Calculated properties

Task: estimate the GGA-PBE result for Pd5PbSn in R3m.
Answer: heat of formation -0.3 eV atom⁻¹

Q: What does HSE give for BaSrTi2O6 in P4mm, no. 99?
A: The computed direct band gap is 3.677 eV.
In the lab, BaSrTi2O6 (alloy, Pm-3m) shows a smallest direct gap of 3.96 eV (film, optical transmittance).

Q: What does GGA-PBEsol give for rocksalt CdO?
A: The speed of sound (longitudinal, polycrystalline) is 5.066 km/s, the polycrystalline transverse sound velocity is 2.426 km/s and the elastic Debye temperature θD is 345.4 K.
Measurements on CdO (Fm-3m) find a Debye temperature of 255 K (NaCl type, 298 K, diffraction, X-ray Debye-Waller factors).

Task: estimate the DFT-LDA result for Hg in P6/mmm (+1.6% uniaxial strain along [0001], other dimensions held) (remark: doubtful).
Answer: DOS near EF (about ±0.2 eV) 0.168 states/eV per atom

Task: estimate the HSE06@PBE result for Ga2AlPAs2 in C2, no. 5 ((001)-plane biaxial strain: +2.25%).
Answer: computed E_gap 1.8 eV

Q: What does mBJ give for MgZn2Te3 in P3m1, no. 156 (at 2 GPa)?
A: The computed E_gap is 2.5 eV.

Q: What does GGA-PBEsol give for Sr2HfTiO6 in Amm2, no. 38 ((010)-plane biaxial strain: -0.8%)?
A: The longest Sr–X distance (X = first-shell neighbor) is 3.058 Å and the lattice strain Δd/d0 of the (010) planes is 0.532 %.

Q: What does GGA-PBEsol give for YAlPAs in Pmm2, no. 25 (remark: without LO-TO splitting)?
A: The highest optical phonon frequency at Γ is 354 cm^-1.